HSE06 hybrid DFT predicts that Mn (space group R-3m) (under biaxial strain of -1% in the (0001) plane) has a lowest optical phonon frequency at Γ (imaginary shown as negative) of 62.05 cm⁻¹.
rigid-ion Morse (force field) predicts that SrMg7O8 (space group P3m1) has an elastic modulus C44 of 29.02 GPa, a Poisson's ratio (Voigt–Reuss–Hill average) of 0.407, a longitudinal wave speed cL in a polycrystal of 6.546 km/s, a shear sound speed (polycrystalline) of 2.595 km/s and a θD^el of 370.7 K.
PET-OMat-S (machine-learned potential) predicts that ordered Sn0.125Si0.875 (space group Cm) (under biaxial strain of +1.6% in the (001) plane) (remark: without LO-TO splitting) has an ω_max(Γ) of 481 cm⁻¹.
HSE06 hybrid DFT gives AgNi (space group Pm-3m) an enthalpy of formation of 0.42 eV/atom.
DFT-LDA predicts that FeAs2 (space group I4/mcm) has an average volume per atom of 13.7 Å^3/atom. Measurements on FeAs2 (Pnnm) find a volume of 15.23 Å³/atom (diffraction).
PET-OMat-S (machine-learned potential) gives CdAl4As4S (space group R3m) a lowest optical phonon frequency at Γ (imaginary shown as negative) of 40.79 cm⁻¹, an average lattice thermal conductivity at 300 K of 16.81 W/m-K, a κL (⊥ c, 300 K) of 21.42 W/m-K, a c-axis lattice thermal conductivity at 300 K of 7.584 W/m-K and an average lattice thermal conductivity of the isotopically pure crystal at 300 K of 17.04 W/m-K.
r2SCAN meta-GGA predicts that Tl2HSeBr (space group P21/m) (under biaxial strain of +1.2% in the (001) plane) has a lattice parameter a of 6.675 Å, a lattice parameter b of 4.892 Å, a cell parameter along the c axis of 9.313 Å, a calculated density of 6.580 g/cc, a mean NN distance of 2.459 Å and a shortest bond length from Br to its first coordination sphere of 3.135 Å.
DFT (PBEsol) gives WRh2Ni (space group I4/mmm) a theoretical band gap of 0.00 eV.
HSE06 hybrid DFT gives polar orthorhombic HfO2 (space group Pca21) (at a pressure of 10 GPa) a theoretical lowest direct bandgap of 6.366 eV. When HfO2 (phase not stated) at ambient pressure is measured, the smallest direct gap is 5.9 eV.
HSE06+D3(BJ) predicts that 2H-NbS2 (space group P63/mmc) (+1.2% biaxial strain in the (0001) plane) has an average volume per atom of 18.0 Å^3/atom.
HSE06 hybrid DFT predicts that YIn (space group Pm-3m) (same cell size and shape as YAg) has a DOS within ~0.2 eV of EF of 0.341 states/eV per atom and an average electron speed at the Fermi level of 5.107 10⁵ m/s.
HSE06 hybrid DFT gives ScAsO3 (space group R3m) (same cell size and shape as YAsO3) a theoretical band gap of 5.06 eV.